DFT results

According to HSE, NaAg$_{2}$SI in Amm2 has a calculated minimum direct band gap of 1.55 eV. According to HSE, LaY3S6 in P21/m has a calculated minimum direct band gap of 1.88 eV. At the HSE level, RbBaAlF$_{6}$ in P6$_{3}$mc shows a calculated minimum direct band gap of 10.09 eV. According to r²SCAN, pyrite-type RuTe$_{2}$ has a calculated minimum direct band gap of 0.52 eV. At the HSE level, MgZr$_{2}$N$_{2}$Cl$_{4}$ in P$\bar{3}$m1 shows a calculated minimum direct band gap of 3.17 eV. At the HSE level, K$_{2}$AgBi in Cmcm shows a calculated minimum direct band gap of 1.65 eV. At the r²SCAN0 level, cubic perovskite CsMgF$_{3}$ shows a calculated minimum direct band gap of 10.59 eV, a density ρ of 4.91 g/cm³ and a decomposition energy (negative if stable) of 54 meV/atom. According to HSE, InAlS2 in I4/mcm has a calculated minimum direct band gap of 0.39 eV. According to HSE, AlO(OH) in Cmc2$_{1}$ has a calculated minimum direct band gap of 7.34 eV. At the GGA-PBE level, LuB3O6 in Ibam shows a calculated minimum direct band gap of 5.22 eV. According to r²SCAN+U, FeTiO$_{3}$ in Immm has a calculated minimum direct band gap of 1.64 eV. According to HSE, Tl$_{5}$Be$_{3}$F$_{11}$ in P3m1 has a calculated minimum direct band gap of 5.02 eV. According to HSE, TeO2 in Pmc21 has a calculated minimum direct band gap of 4.50 eV, a calculated E$_{gap}$ with SO coupling of 4.46 eV, a density ρ of 5.45 g/cm³ and a decomposition energy (negative if stable) of 56 meV/atom. As measured, TeO2 (P41212) has an optical gap of 3.5 eV. As measured, TeO2 (alpha-TeO2 (paratellurite), P41212) has a smallest direct gap of 3.79 eV (powder, diffuse reflectance spectroscopy). As measured, TeO2 (paratellurite, P41212) has a density of 6 g/cm³ (293 K). At the GGA-PBE level, scheelite-type AgTcO$_{4}$ shows a calculated minimum direct band gap of 1.89 eV. At the HSE level, TlPaF6 in Fm-3m shows a calculated minimum direct band gap of 4.83 eV. According to HSE, RbNaV$_{2}$O$_{6}$ in C2/c has a calculated minimum direct band gap of 4.87 eV.